Computed values

When orthorhombic GaRhS [Pmn2_1] ([010] axis strained uniaxially by -2%) is calculated with LAK, the calculated band gap Eg is 0.55 eV.
Experimentally, unstrained PbTe (Fm-3m) has a band gap of 0.31 eV (direct). We ran LDA on PbTe [Pnma] (on the lattice of TiTe) and found that its calculated band gap Eg is 0.00 eV.
We ran OFR2 on rhombohedral ordered Hg0.2Zn0.8Se0.2Te0.8 [R3m] (remark: doubtful: the gap is so narrow that the bands may be crossed or inverted) and found that its calculated band gap Eg is 0.14 eV.
We ran PBEsol on trigonal PtCo2 [P-3m1] and found that its calculated band gap Eg is 0.00 eV.
We ran HSE06 on tetragonal In3Hg2Na3Te8 [P-4] and found that its calculated band gap Eg is 1.25 eV.
We ran LDA on orthorhombic ordered Ga0.75Al0.25P0.5As0.5 [Fmm2] and found that its calculated band gap Eg is 1.14 eV.
When orthorhombic Rh5IrW2 [Amm2] is calculated with r2SCAN, the calculated band gap Eg is 0.00 eV.
We ran WC on rhombohedral ZrP [R3m] and found that its calculated band gap Eg is 0.00 eV.
We ran r2SCAN on Ta2Li [P21/m] (at 15 GPa) and found that its calculated band gap Eg is 0.00 eV.
When Ta3B4 [Immm] is calculated with HSE12, the calculated band gap Eg is 0.00 eV.
We ran LAK on monoclinic HgSn2Pb2Se5 [Cm] and found that its calculated band gap Eg is 0.86 eV.
When tetragonal B2AsSb [P-4m2] (under +4.5% shear between [100] and [001]) is calculated with GW (G₀W₀@HSE06), the calculated band gap Eg is 1.32 eV.
We ran r2SCAN on rhombohedral SnZr2N [R-3m] and found that its calculated band gap Eg is 0.00 eV.
When Ba2BiTaO6 (R-3) is measured, the band gap is 3.2 eV (film, 40 nm, optical absorption). We ran HSEsol on Ba2BiTaO6 [C2/m] (+2% uniaxial strain along [001], other dimensions held) and found that its calculated band gap Eg is 3.42 eV.
We ran TM on MgPb4TeS3Se [Cm] and found that its calculated band gap Eg is 0.74 eV.
We ran r2SCAN on tetragonal Co4Mn3Ge [I4/mmm] (+0.8% isotropic strain within the (100) plane) and found that its calculated band gap Eg is 0.00 eV.
We ran BEEF-vdW on Ru3Ni2Al5 [P2/m] and found that its calculated band gap Eg is 0.00 eV.
When TaO [Fm-3m] is calculated with PBEsol, the calculated band gap Eg is 0.00 eV.
We ran HSE06 on orthorhombic ScSbO4 [Cmmm] ([010] axis strained uniaxially by +0.8%) and found that its calculated band gap Eg is 3.40 eV.
When cubic AlLiIrZr [F-43m] is calculated with PBEsol, the calculated band gap Eg is 0.00 eV.
We ran rMS-RPBEl on monoclinic PtSn2S4Se2 [C2/m] (-1% isotropic strain within the (100) plane) and found that its calculated band gap Eg is 0.82 eV.
We ran HSE06 on tetragonal ZnHg2SnS4 [I-42m] and found that its calculated band gap Eg is 1.11 eV.
When MnSe (NaCl type, Fm-3m) is measured, the band gap is 2.5 eV. We ran LDA on tetragonal MnSe [I-4m2] and found that its calculated band gap Eg is 1.16 eV.
We ran HSE06 on tetragonal ordered Zr0.5Ti0.5C [P4/mmm] and found that its calculated band gap Eg is 0.00 eV.
When rhombohedral MgBa4Se5 [R-3m] is calculated with DD-RSH-CAM+SOC, the calculated band gap Eg is 3.03 eV.
We ran PBEsol on monoclinic RhBa4AsBrCl [P2/m] and found that its calculated band gap Eg is 0.77 eV.
We ran HISS on AlHf4N4 [I4/m] (on the lattice of ScHf4N4) and found that its calculated band gap Eg is 0.00 eV.
When orthorhombic PdAu [Pmmn] (lattice parameters set to AuCu values) is calculated with PBEsol, the calculated band gap Eg is 0.00 eV.
When La3Mg2Ga [P-3m1] is calculated with LDA, the calculated band gap Eg is 0.00 eV.
When trigonal WTaS3Te [P3m1] ([1-100] axis strained uniaxially by +2%) is calculated with rVV10, the calculated band gap Eg is 0.00 eV.
When RbZn4P2Bi [R-3m] is calculated with SOGGA, the calculated band gap Eg is 0.00 eV.
We ran PBEsol on rhombohedral PbTlBr3 [R3c] and found that its calculated band gap Eg is 2.34 eV.